Simulation summary

HSE predicts that SnZn<sub>2</sub>SiN<sub>4</sub> in Pmn2<sub>1</sub> has a volume of 11.7 Å³ per atom.
r²SCAN+U+rVV10 gives Cr<sub>18</sub>Si<sub>5</sub>O<sub>33</sub>(CH<sub>3</sub>)<sub>5</sub>(BO<sub>3</sub>) in P3 a volume of 10.5 Å³ per atom.
HSE gives Co3O4 in Fd-3m a volume of 9.3 Å³ per atom. Experimentally, Co3O4 (Fd-3m) has a volume of 9.43 Å³/atom (301 K, diffraction).
HSE predicts that Ni<sub>5</sub>Zn<sub>3</sub>Mg<sub>7</sub>O<sub>15</sub> in P1 has a volume of 9.3 Å³ per atom.
r²SCAN+rVV10 gives In<sub>7</sub>GeCAs<sub>7</sub>S<sub>32</sub> in P1 (nonmagnetic calculation) a volume of 24.6 Å³ per atom.
HSEsol predicts that Nb<sub>2</sub>O<sub>9</sub>C<sub>2</sub> in C2/m has a volume of 13.5 Å³ per atom.
r²SCAN gives K4LiCuAs2 in C2/m a volume of 28.8 Å³ per atom.
HSE gives Sm2MgZrO6 in P21/c a volume of 12.6 Å³ per atom.
r²SCAN predicts that Ir<sub>15</sub>Pt<sub>2</sub>Ag<sub>15</sub>S<sub>32</sub> in P2/m has a volume of 19.5 Å³ per atom.
r²SCAN predicts that Ru<sub>4</sub>WSc<sub>2</sub>Lu in P4/mmm has a volume of 16.4 Å³ per atom.
r²SCAN predicts that YMg<sub>5</sub>Zn<sub>14</sub>O<sub>21</sub>H<sub>20</sub>F<sub>19</sub> in P1 has a volume of 9.1 Å³ per atom.
r²SCAN predicts that Ta3Pd2S6 in P63/mmc has a volume of 18.3 Å³ per atom.
r²SCAN predicts that Zn2SiS4 in C2 has a volume of 20.6 Å³ per atom.
r²SCAN gives Zn(OH)F (zinc hydroxyfluoride) in Pnma a volume of 9.3 Å³ per atom. Experiment gives it a volume of 9.38 Å³/atom (diffraction).
r²SCAN gives Ru<sub>16</sub>Si<sub>16</sub>H in I4/mmm (nonmagnetic calculation) a volume of 12.2 Å³ per atom.
r²SCAN+rVV10 predicts that Al<sub>5</sub>Cu<sub>3</sub>As<sub>2</sub>Se<sub>6</sub> in I-43m has a volume of 21.7 Å³ per atom.